Compound	Space group	System	Theory	Remark	Result	experimental value
alpha-lead monoxide	-	under uniaxial strain of +1% in the [100] direction	HSE	-	computed minimum direct band gap 3.271 eV	unstrained PbO (P4/nmm): smallest direct gap = 2.84 eV (300 K, optical absorption)
L12 TiPd$_{3}$	-	-	RPA@PBEsol	doubtful: it includes the strain energy of another functional's geometry	formation energy -0.7 eV/atom	TiPd3 (P63/mmc): formation enthalpy = -260 kJ/mol (powder, direct synthesis calorimetry)
Ba$_{3}$ScAlO$_{6}$	Cmcm	-	GGA-PBEsol	-	formation energy -3.1 eV/atom	-
hexagonal close-packed nickel	-	-	GGA-PBEsol	-	theoretical density 9.372 g/cm3; mean nearest-neighbour (NN) spacing 2.445 Å; lattice constant a 2.445 Å; c-axis lattice parameter 4.017 Å; average Ni-site bond length (12 nearest neighbors) 2.450 Å	a = 2.5, c = 4.09 Å (hexagonal, condensed from nickel vapour); Ni (Fm-3m): density = 8.9 g/cm³ (fibre)
CuCr5Se8	F-43m	-	LAK	doubtful: it includes the strain energy of another functional's geometry	formation energy -0.7 eV/atom	-
Rb3NiO2	P42/mnm	no spin	MS-B86bl	doubtful: it includes the strain energy of another functional's geometry	relative energy E$_{rel}$ (FM-initialized state taken as zero) 563.5 meV per Ni atom	-
Be$_{2}$Hg$_{3}$SSe$_{4}$	I$\bar{4}$m2	-	PET-MAD-S 1.6 (machine-learned potential)	-	atomic volume 23 A^3/atom	-
ScRhGeAl$_{4}$	P4/mmm	-	HSE	-	atomic volume 17 A^3/atom	-
SrMg2Hg6	Immm	-	SOGGA	-	computed energy gap 0.0 eV	-
Pb$_{2}$SeS$_{3}$	Pmc2$_{1}$	-	v2-sregTM	-	computed energy gap 0.2 eV	-
CHCl3	P63	at 3 GPa	HSE06+D3	-	atomic volume 18 A^3/atom	-
MgCdZn$_{2}$S$_{4}$	R3m	(0001) plane strained biaxially by +1.5%, remaining dimensions unchanged	GGA-PBEsol	-	direction-averaged hole mass m$_{h}$ (harmonic mean) 0.488 m0; E(ε) − E(0) 4.001 meV per atom; mean biaxial stress (tension positive) 2.141 GPa	-
U3O8	P-31m	-	BEEF-vdW	-	largest local magnetic moment (spin contribution) 1.060 μ_B	-
LiNbO3-type zinc metagermanate	R3c	-	DD-RSH-CAM	-	computed energy gap 4.9 eV	-
Ti3Ru2In3	P-62m	-	r²SCAN	-	density of states within about 0.2 eV of the Fermi energy 0.751 states/eV per atom	-
Sr$_{2}$BiPO$_{6}$	Cmc2$_{1}$	-	GGA-PBEsol	-	electron effective mass m* 0.91 m0	-
CuPdSn$_{6}$	R$\bar{3}$	-	SG4	-	atomic volume 23 A^3/atom	-
CaMgZnSi$_{2}$	I$\bar{4}$m2	-	mBEEF	-	computed energy gap 0.0 eV	-
AgAuZnSiS$_{4}$	I$\bar{4}$	ε$_{biax}$ = -1% in the (001) plane	PET-OMAD-S (machine-learned potential)	-	E(ε) − E(0) 0.888 meV per atom; mean biaxial stress (tension positive) -0.708 GPa	-
VPd$_{3}$	Pm$\bar{3}$m	under uniaxial strain of +4.5% in the [001] direction	BEEF-vdW	-	magnetization M 0.4 μB/atom	-
LuAlO3	R3m	on the lattice of BiAlO3	HSE	-	electron effective mass m* 0.37 m0	-
BaIr$_{2}$BAs	I4mm	-	sX-LDA	-	computed energy gap 0.0 eV	-
Ca$_{8}$BiAsTe$_{4}$Br$_{2}$	C222	-	HSE	-	computed energy gap 1.4 eV	-
MoMnCrO$_{6}$	P312	-	r²SCAN	not the ground state	atomic volume 10 A^3/atom	-